DFT results

formula; symmetry; system; theory; remark; result; experiment
monoclinic Sc2Sb2S3Te3; Cm; -; PBE+D3(BJ); -; theoretical E_gap 0.53 eV; -
hexagonal Mn2SeTe; P-6m2; -; DFT (LDA); -; total magnetic moment per atom 0.00 μB/atom; -
chalcopyrite zinc tin antimonide; -; +1.6% uniaxial strain along [001]; DFT (r2SCAN); -; "strain energy E_s 1.299 meV/atom; σ_uniaxial (tensile > 0) 0.834 GPa"; -
cubic Cd3ZnTe4; P-43m; -; DFT (PBE); -; volume 34.6 Å³ per atom; -
FeCoMnNi; Pmmm; on the lattice of FeCoPtNi; vdW-DF-cx; -; total magnetic moment per atom 1.85 μB/atom; unstrained FeCoMnNi (fcc, Fm-3m): saturation moment per atom 0.19 μB (as-cast, not at 0 K)
tetragonal Ba2PbSnO6; P4/mmm; -; MACE-MPA-0 (machine-learned potential); without LO-TO splitting; highest phonon wavenumber at q = 0 (without LO–TO splitting) 608 1/cm; -
monoclinic GeSi3; C2/m; -; GW (G0W0 from PBE); -; theoretical lowest direct bandgap 1.311 eV; -
Li3AuO3; P42/mnm; -; DFT (PBE); -; "calculated density 5.766 g/cm^3; mean nearest-neighbor separation 1.953 Å; length of lattice vector a 9.208 Å; cell parameter along the c axis 3.611 Å; average Au-site bond length (4 nearest neighbors) 2.041 Å"; density 5.93 g/cm³ (powder, from unit cell), a = 9.111, c = 3.576 Å (diffraction)